Formula & Symmetry & System & Method & Remark & Result & observed \\
\hline
CaMgAg2 & P4/mmm & - & r2SCAN & - & calculated energy gap 0.00 eV & - \\
Tl3InBrCl3 & R3m, rhombohedral & - & G0W0 from r2SCAN (with r2SCAN's spin-orbit coupling added) & - & calculated lowest direct G₀W₀ quasiparticle gap including SOC 3.01 eV; calculated difference between the direct and fundamental band gaps (G0W0+SOC) 0.22 eV & - \\
ZrP & Fm-3m & - & phonons alone in r2SCAN, at 300 K & - & electron λ_mfp (300 K, r2SCAN) 3.8 nm & - \\
radium cerium nitride (RaCeN2) & P63/mmc, hexagonal & - & Boltzmann equation in r2SCAN & - & r2SCAN BTE lattice thermal conductivity at 300 K, averaged over x, y and z 1.99 W/mK & - \\
Zr2B2S & P-6m2, hexagonal & - & r2SCAN+rVV10 & - & volume 13.1 Å^3/atom & - \\
Ra2SrI6 & P-62m & - & r2SCAN+rVV10 & - & volumetric mass density 5.80 g/cm³; energy relative to competing phases -3 meV atom⁻¹; E_coh 3.58 eV/atom & - \\
Sm3WO6(BO3) & P63, hexagonal & - & r2SCAN & without LO-TO splitting & highest optical phonon frequency at Γ 1329 1/cm & - \\
Ga6S7 & P3m1 & - & r2SCAN & - & energy relative to competing phases 29 meV atom⁻¹ & - \\
neodymium titanium oxide (Nd6Ti8O25) & C2/c, monoclinic & - & r2SCAN & - & formation energy per atom -3.53 eV/atom & - \\
SrB2C6 & P6/mmm & - & PBEsol, at 300 K with vibrations & - & finite-temperature volume V at 300 K (DFT-PBEsol, vibrations included) 12.45 Å^3/atom & - \\
Li2Pt3 & R-3m & - & r2SCAN & - & volumetric mass density 14.16 g/cm³; energy relative to competing phases 76 meV atom⁻¹; E_coh 4.54 eV/atom; DOS(EF) 0.32 per eV per atom & - \\
InGeTe & P-3m1, trigonal & temperature: 600, doping: 20 & r2SCAN & - & two-signed Seebeck coefficient at 600 K 142 μV/K & - \\
WO2I2 & C2/c, monoclinic & - & r2SCAN+rVV10 & - & volume 24.5 Å^3/atom & - \\
LiMgN & R-3m & - & r2SCAN+rVV10 & - & volume 10.3 Å^3/atom & - \\
rocksalt TaC & - & - & r2SCAN & - & formation energy per atom -0.67 eV/atom & formation enthalpy = -144.1 kJ/mol (compiled thermochemical value) \\
NaNO3 & P-62c, hexagonal & - & r2SCAN & - & optical permittivity ε_opt 2.05; lowest zone-center optical phonon frequency -65 1/cm; highest Γ-point phonon frequency including LO–TO splitting 1492 1/cm & - \\